beta-BaZn2As2 (I4/mmm): calculated and measured properties

### Band gap
| source | value | notes |
|---|---|---|
| LDA | 0.00 eV | calculated |
| LAK | 0.14 eV | calculated |
| rSCAN | 0.00 eV | calculated |
| PBE | 0.00 eV | calculated |
| HISS | 0.51 eV | calculated |
| HSE06 | 0.28 eV | calculated |
| PBEsol | 0.00 eV | calculated |
| r2SCAN+D3(BJ) | 0.00 eV | calculated |
| PBE+D3(BJ) | 0.00 eV | calculated |
| GW (G0W0@HSE06) | 0.65 eV | calculated |
| r2SCAN+rVV10 | 0.00 eV | calculated |
| HSE06 with spin-orbit coupling | 0.17 eV | calculated |
| optB86b-vdW | 0.00 eV | calculated |
| r2SCAN | 0.00 eV | calculated |
| lab | 0.23 eV | tetragonal ThCr2Si2-type (beta), ceramic, four-probe dc conductivity |

### Lattice constant c
| source | value | notes |
|---|---|---|
| PBE | 13.65 Å | calculated |
| PBEsol | 13.32 Å | calculated |
| r2SCAN | 13.64 Å | calculated |
| lab | 13.578 Å | powder, XRD |

### Lattice constant a
| source | value | notes |
|---|---|---|
| PBEsol | 4.082 Å | calculated |
| PBE | 4.158 Å | calculated |
| r2SCAN | 4.111 Å | calculated |
| lab | 4.12 Å | powder, XRD |